Calculated properties

PrAgAl3 (I4mm), +0.75% (100) biaxial strain / DFT (PBEsol) / c-axis lattice parameter 11.14 angstrom / theoretical density 5.420 g cm⁻³ / average nearest-neighbor distance ⟨dNN⟩ 2.663 angstrom / smallest first-neighbour distance of praseodymium 3.174 angstrom / longest center-to-vertex distance in the Pr coordination polyhedron 3.648 angstrom / strain along the (100) plane normal -0.638 %
CsTiI3 (P63/mmc), +2% (10-10) biaxial strain / DFT (PBEsol) / c-axis lattice parameter 6.416 angstrom / theoretical density 4.979 g cm⁻³ / average nearest-neighbor distance ⟨dNN⟩ 3.064 angstrom / smallest first-neighbour distance of cesium 3.970 angstrom / longest center-to-vertex distance in the Cs coordination polyhedron 4.180 angstrom / strain along the (10-10) plane normal -1.617 %
Hf2InN (R-3m), under uniaxial strain of +2% in the [11-20] direction / DFT (r2SCAN) / c-axis lattice parameter 22.12 angstrom / theoretical density 11.98 g cm⁻³ / average nearest-neighbor distance ⟨dNN⟩ 2.443 angstrom / smallest first-neighbour distance of nitrogen 2.229 angstrom / longest center-to-vertex distance in the N coordination polyhedron 2.253 angstrom / ⟨ε⊥⟩ -0.503 %
In5CN4 (I4/m), +2.25% biaxial strain in the (110) plane / DFT (r2SCAN) / c-axis lattice parameter 4.791 angstrom / theoretical density 8.040 g cm⁻³ / average nearest-neighbor distance ⟨dNN⟩ 2.302 angstrom / smallest first-neighbour distance of carbon 2.325 angstrom / longest center-to-vertex distance in the C coordination polyhedron 2.396 angstrom / strain along the (110) plane normal -1.710 %
Be8CoIrAl2 (P-4m2), -1% uniaxial strain along [100] / DFT (r2SCAN) / c-axis lattice parameter 12.05 angstrom / theoretical density 5.779 g cm⁻³ / average nearest-neighbor distance ⟨dNN⟩ 2.223 angstrom / smallest first-neighbour distance of aluminum 2.453 angstrom / longest center-to-vertex distance in the Al coordination polyhedron 2.641 angstrom / ⟨ε⊥⟩ 0.127 %
MnAuPd (I4mm) / DFT (PBEsol) (remark: not the ground state; doubtful) / c-axis lattice parameter 8.753 angstrom
In2Zn2O5 (P-3m1) / rev-vdW-DF2 (remark: doubtful) / c-axis lattice parameter 11.95 angstrom
In4Al2P3Sb2As (R3), -2.25% biaxial strain in the (10-10) plane / hybrid DFT (HSE06) / c-axis lattice parameter 20.53 angstrom / theoretical density 4.880 g cm⁻³ / average nearest-neighbor distance ⟨dNN⟩ 2.518 angstrom / smallest first-neighbour distance of antimony 2.614 angstrom / longest center-to-vertex distance in the Sb coordination polyhedron 2.730 angstrom / strain along the (10-10) plane normal 1.764 %
K6AsBi (P-6m2), +0.5% (10-10) biaxial strain / hybrid DFT (HSE06) / c-axis lattice parameter 10.70 angstrom / theoretical density 2.566 g cm⁻³ / average nearest-neighbor distance ⟨dNN⟩ 3.459 angstrom / smallest first-neighbour distance of bismuth 3.468 angstrom / longest center-to-vertex distance in the Bi coordination polyhedron 3.975 angstrom / strain along the (10-10) plane normal -0.340 %
L11 PtCu (R-3m), -1.5% uniaxial strain along [11-20] / DFT (r2SCAN) / c-axis lattice parameter 12.86 angstrom / theoretical density 15.82 g cm⁻³ / average nearest-neighbor distance ⟨dNN⟩ 2.651 angstrom / smallest first-neighbour distance of copper 2.651 angstrom / longest center-to-vertex distance in the Cu coordination polyhedron 2.717 angstrom / ⟨ε⊥⟩ 0.466 % [measured: unstrained PtCu (L1_1 (rhombohedral, ordered), R-3m): a = 2.7, c = 12.9 Å; unstrained PtCu (hongshiite, R-3m): density = 15.75 g/cm³]
C7H6ClNO4S (P-1), under uniaxial strain of -1.5% in the [001] direction / rVV10 / c-axis lattice parameter 8.504 angstrom / average nearest-neighbor distance ⟨dNN⟩ 1.248 angstrom / smallest first-neighbour distance of hydrogen 1.088 angstrom / longest center-to-vertex distance in the H coordination polyhedron 1.099 angstrom [measured: C7H6ClNO4S (P-1): a = 6.975, b = 8.231, c = 8.789 Å (298 K, on the paper's own axes)]
Ti2InAl (P4/mmm), +0.8% biaxial strain in the (100) plane / DFT (r2SCAN) / c-axis lattice parameter 8.410 angstrom / theoretical density 5.574 g cm⁻³ / average nearest-neighbor distance ⟨dNN⟩ 2.834 angstrom / smallest first-neighbour distance of indium 2.883 angstrom / longest center-to-vertex distance in the In coordination polyhedron 3.062 angstrom / strain along the (100) plane normal -0.434 %
SrPdBr6 (R-3), +2% uniaxial strain along [1-100] / hybrid DFT (HSE06) / c-axis lattice parameter 18.79 angstrom / theoretical density 4.451 g cm⁻³ / average nearest-neighbor distance ⟨dNN⟩ 2.555 angstrom / smallest first-neighbour distance of bromine 2.471 angstrom / longest center-to-vertex distance in the Br coordination polyhedron 2.473 angstrom
indium bismuthide (P-6m2), under uniaxial strain of -2% in the [0001] direction / DFT (r2SCAN) (remark: doubtful: the k-mesh, or the interpolation on it, may be too coarse) / c-axis lattice parameter 5.823 angstrom
Co4AgRu5 (P4/mmm), +1% uniaxial strain along [100] / DFT (PBEsol) / c-axis lattice parameter 18.38 angstrom / theoretical density 11.30 g cm⁻³ / average nearest-neighbor distance ⟨dNN⟩ 2.524 angstrom / smallest first-neighbour distance of silver 2.590 angstrom / longest center-to-vertex distance in the Ag coordination polyhedron 2.868 angstrom / ⟨ε⊥⟩ -0.305 %
In4Al3P5As2 (R3m), under uniaxial strain of +3% in the [11-20] direction / hybrid DFT (HSE06) / c-axis lattice parameter 69.72 angstrom / theoretical density 4.109 g cm⁻³ / average nearest-neighbor distance ⟨dNN⟩ 2.455 angstrom / smallest first-neighbour distance of arsenic 2.444 angstrom / longest center-to-vertex distance in the As coordination polyhedron 2.642 angstrom / ⟨ε⊥⟩ -0.760 %
Zn2HgN6F6 (C2/m) / r2SCAN+rVV10 (remark: doubtful: two programs disagree under rVV10) / c-axis lattice parameter 7.728 angstrom
MgMnCu4Zn2 (P4/mmm), -3% (100) biaxial strain / DFT (r2SCAN) / c-axis lattice parameter 5.895 angstrom / theoretical density 7.603 g cm⁻³ / average nearest-neighbor distance ⟨dNN⟩ 2.491 angstrom / smallest first-neighbour distance of manganese 2.490 angstrom / longest center-to-vertex distance in the Mn coordination polyhedron 2.557 angstrom
In2Ga3Al2P7 (R3m), under uniaxial strain of +0.75% in the [1-100] direction / DFT (r2SCAN) / c-axis lattice parameter 67.82 angstrom / theoretical density 3.843 g cm⁻³ / average nearest-neighbor distance ⟨dNN⟩ 2.384 angstrom / smallest first-neighbour distance of gallium 2.350 angstrom / longest center-to-vertex distance in the Ga coordination polyhedron 2.412 angstrom / ⟨ε⊥⟩ -0.179 %
CaSb (P63/mmc), +4.5% (0001) biaxial strain / DFT (r2SCAN) (remark: doubtful: the k-mesh, or the interpolation on it, may be too coarse) / c-axis lattice parameter 6.368 angstrom / theoretical density 3.888 g cm⁻³ / average nearest-neighbor distance ⟨dNN⟩ 3.242 angstrom / smallest first-neighbour distance of calcium 3.300 angstrom / longest center-to-vertex distance in the Ca coordination polyhedron 3.300 angstrom / strain along the (0001) plane normal -2.992 %
Cu2HgSnS4 (I-42m), -1.5% uniaxial strain along [100] / DFT (r2SCAN) / c-axis lattice parameter 10.99 angstrom / theoretical density 5.606 g cm⁻³ / average nearest-neighbor distance ⟨dNN⟩ 2.355 angstrom / smallest first-neighbour distance of copper 2.304 angstrom / longest center-to-vertex distance in the Cu coordination polyhedron 2.306 angstrom / ⟨ε⊥⟩ 0.610 % [measured: unstrained Cu2HgSnS4 (tetragonal, I-42m): c = 10.882 Å, density = 5.66 g/cm³ (calculated from X-ray cell)]
delafossite LaCuO2, -0.8% (10-10) biaxial strain / hybrid DFT (HSE06) / c-axis lattice parameter 16.90 angstrom / theoretical density 5.433 g cm⁻³ / average nearest-neighbor distance ⟨dNN⟩ 1.958 angstrom / smallest first-neighbour distance of lanthanum 2.430 angstrom / longest center-to-vertex distance in the La coordination polyhedron 2.445 angstrom / strain along the (10-10) plane normal 0.697 % [measured: unstrained LaCuO2 (R-3m): a = 3.83, c = 17.1 Å (diffraction)]
Ti4O5 (I4/m), +1% (100) biaxial strain / DFT (r2SCAN) / c-axis lattice parameter 4.185 angstrom / theoretical density 4.940 g cm⁻³ / average nearest-neighbor distance ⟨dNN⟩ 2.038 angstrom / smallest first-neighbour distance of oxygen 2.006 angstrom / longest center-to-vertex distance in the O coordination polyhedron 2.138 angstrom / strain along the (100) plane normal -0.750 % [measured: unstrained Ti4O5 (tetragonal, I4/m): a = 6.632, c = 4.156 Å (phase stable below 720 C, X-ray diffraction)]
Zr2GaB (R-3m), +0.5% (11-20) biaxial strain / DFT (r2SCAN) / c-axis lattice parameter 20.47 angstrom / theoretical density 6.123 g cm⁻³ / average nearest-neighbor distance ⟨dNN⟩ 2.525 angstrom / smallest first-neighbour distance of zirconium 2.405 angstrom / longest center-to-vertex distance in the Zr coordination polyhedron 2.416 angstrom / strain along the (11-20) plane normal -0.329 %
tetragonal zircon BVO, -1.6% (100) biaxial strain / hybrid DFT (HSE06) / c-axis lattice parameter 6.316 angstrom / theoretical density 6.402 g cm⁻³ / average nearest-neighbor distance ⟨dNN⟩ 1.806 angstrom / smallest first-neighbour distance of vanadium 1.698 angstrom / longest center-to-vertex distance in the V coordination polyhedron 1.699 angstrom / strain along the (100) plane normal 1.145 % [measured: unstrained BiVO4 (I41/amd): a = 7.305, c = 6.463 Å (300 K, synchrotron powder XRD); unstrained BiVO4 (dreyerite, I41/amd): density = 6.25 g/cm³ (X-ray)]
ordered Sn0.125Ge0.125Si0.75 (I-4), +2.4% (100) biaxial strain / hybrid DFT (HSE06) / c-axis lattice parameter 11.44 angstrom / theoretical density 3.312 g cm⁻³ / average nearest-neighbor distance ⟨dNN⟩ 2.412 angstrom / smallest first-neighbour distance of tin 2.582 angstrom / longest center-to-vertex distance in the Sn coordination polyhedron 2.583 angstrom / strain along the (100) plane normal -1.820 %
lead metastannate (R-3), under uniaxial strain of +4.5% in the [1-100] direction / DFT (r2SCAN) / c-axis lattice parameter 19.28 angstrom / theoretical density 7.295 g cm⁻³ / average nearest-neighbor distance ⟨dNN⟩ 2.109 angstrom / smallest first-neighbour distance of lead 2.272 angstrom / longest center-to-vertex distance in the Pb coordination polyhedron 2.303 angstrom / ⟨ε⊥⟩ -2.623 % [measured: unstrained PbSnO3 (phase not stated): density = 8.1 g/cm³]
Ni5GaP (P4/mmm), +2% (100) biaxial strain / DFT (r2SCAN) / c-axis lattice parameter 6.283 angstrom / theoretical density 8.148 g cm⁻³ / average nearest-neighbor distance ⟨dNN⟩ 2.308 angstrom / smallest first-neighbour distance of nickel 2.202 angstrom / longest center-to-vertex distance in the Ni coordination polyhedron 2.578 angstrom / strain along the (100) plane normal -1.975 %
SrMg2Ir4Si4 (I-42m), under uniaxial strain of -3% in the [100] direction / DFT (r2SCAN) / c-axis lattice parameter 8.147 angstrom / theoretical density 8.703 g cm⁻³ / average nearest-neighbor distance ⟨dNN⟩ 2.453 angstrom / smallest first-neighbour distance of silicon 2.278 angstrom / longest center-to-vertex distance in the Si coordination polyhedron 2.453 angstrom / ⟨ε⊥⟩ 0.787 %
CdGa4P4S (R3m), +1.5% (10-10) biaxial strain / hybrid DFT (HSE06) / c-axis lattice parameter 49.21 angstrom / theoretical density 4.197 g cm⁻³ / average nearest-neighbor distance ⟨dNN⟩ 2.381 angstrom / smallest first-neighbour distance of gallium 2.321 angstrom / longest center-to-vertex distance in the Ga coordination polyhedron 2.405 angstrom / strain along the (10-10) plane normal -0.792 %
RuTaO4 (P2/c) / DFT (r2SCAN) (remark: doubtful) / c-axis lattice parameter 5.040 angstrom
Mg4Zn3O7 (R3m), -4.5% (11-20) biaxial strain / DFT (r2SCAN) / c-axis lattice parameter 48.95 angstrom / theoretical density 5.391 g cm⁻³ / average nearest-neighbor distance ⟨dNN⟩ 2.016 angstrom / smallest first-neighbour distance of oxygen 2.006 angstrom / longest center-to-vertex distance in the O coordination polyhedron 2.132 angstrom / strain along the (11-20) plane normal 3.252 %